Simulation summary

ZrNbGa$_{4}$ (C2/m, monoclinic) was studied in r2SCAN, where its rigidity modulus equals 73 GPa and its elastic modulus equals 182 GPa. InOCl (indium oxide chloride) (Pmmn, orthorhombic) was studied in r2SCAN+rVV10, where its rigidity modulus equals 24 GPa and its elastic modulus equals 60 GPa. MnAl2GeN4 (Pmn21) was studied in r2SCAN, where its total magnetic moment per atom equals 0.0 μB per atom. CdF$_{2}$·H$_{2}$O (P2$_{1}$, monoclinic) was studied in HSE06, where its computed smallest direct gap equals 5.66 eV and its computed band gap in the presence of spin-orbit coupling equals 5.65 eV. Within r2SCAN+rVV10, CaY2HfSe6 (C2/m) is found to have a bulk elastic modulus of 36 GPa. Ca$_{4}$MgIr$_{2}$ICl (I4/mcm, tetragonal) was studied in PBEsol, where its mean atomic volume equals 25 Å3/atom. Within r2SCAN+rVV10, (AsH$_{3}$)(As$_{4}$S$_{4}$) (P1, triclinic) is found to have a theoretical density of 2.90 g/cm³, a ΔE vs. competing phases of 92 meV/atom and a cohesive energy of 2.93 eV atom⁻¹. Within r2SCAN+rVV10, GeTe2 (P21/c) is found to have a total magnetic moment per atom of 0.0 μB per atom. Within r2SCAN, RbSr$_{3}$AsI$_{4}$ (P2$_{1}$/m, monoclinic) is found to have a theoretical density of 3.89 g/cm³, a ΔE vs. competing phases of 29 meV/atom and a cohesive energy of 3.34 eV atom⁻¹. Zr5Cd4PbB8 (P-6m2) was studied in r2SCAN, with faces that a learned potential relaxed and DFT didn't, where its energy of formation of a 5 nm nanocrystal based on surface slabs optimised with an ML potential instead of DFT equals -0.537 eV atom⁻¹. AuAlSi (F-43m) was studied in r2SCAN, where its total magnetic moment per atom equals 0.0 μB per atom. The (010) surface plane of Cs$_{6}$Li$_{5}$AlAs$_{2}$Te$_{2}$Se$_{2}$ (Pccm, orthorhombic) was studied in band alignment in G0W0 (on r2SCAN's bands), where its G0W0 ionization potential equals 2.56 eV and its E$_{vac}$ − E$_{CBM}$ (G0W0, most stable face) equals -0.38 eV. Within PBEsol, Nd2Ni2Sn (Immm) is found to have a mean atomic volume of 21 Å3/atom. Li$_{2}$InTe$_{2}$ (P-3m1, trigonal) was studied in r2SCAN, where its bulk elastic modulus equals 32 GPa. The (111) surface plane of Tl$_{2}$Mn$_{2}$O$_{7}$ (Fd-3m, cubic) was studied in r2SCAN, where its γ$_{surf}$ equals 1.2 J m-2. When CuPS3 (P42/mnm) is measured, the band gap is 2.2 eV (298 K, UV-vis diffuse reflectance). Within r2SCAN+rVV10, CuPS$_{3}$ (P4$_{2}$/mnm, tetragonal) is found to have a computed smallest direct gap of 1.46 eV.